DFT results

Crystal  Symmetry  System  Functional  Calculated smallest direct gap [eV]  measured
alpha-Mg₂C₃  -  (1 0 0)-oriented surface, thickness t = 7.9 Å  HSE06  1.724  -
monoclinic HgCa₂Br₆  C2/m  nanosheet, 4-layer slab  r²SCAN+D3(BJ)  2.483  -
monoclinic SnPb₄STe₄  Cm  -  HSE06  0.780  -
Hg2Zn3Se3Te2  R3m  -  HSE12  0.395  -
monoclinic ZnGePAs  Cc  (0 1 0)-oriented surface, thickness t = 3.9 Å  HSE06  1.864  -
tetragonal ordered MgS₀.₈Se₀.₂  I4/mmm  (1 0 0)-oriented surface, thickness t = 3.7 Å  HISS  3.061  -
orthorhombic Cd₂MgS₃  Cmc2₁  (1 0 0)-oriented surface, thickness t = 18.4 Å  WC  2.132  -
monoclinic ordered InSe₀.₇₅S₀.₂₅  Pm  nanosheet, 1L nanosheet  HSE12  2.760  -
trigonal Bi₂AcLi₃  P3̄m1  (112̄0)-oriented surface, thickness t = 4.8 Å  r²SCAN  1.349  -
alpha-AlCuBr₄  -  (1 0 1)-oriented surface, thickness t = 15.0 Å  HSE06  4.157  bulk AlCuBr4 (P-42c): optical gap 4.39 eV (powder, diffuse reflectance onset)
tetragonal V₂ZrCaO₈  I4̄m2  -  SG4  2.561  -
monoclinic ordered GaTe₀.₂₅S₀.₇₅  Cm  -  SCAN  1.564  -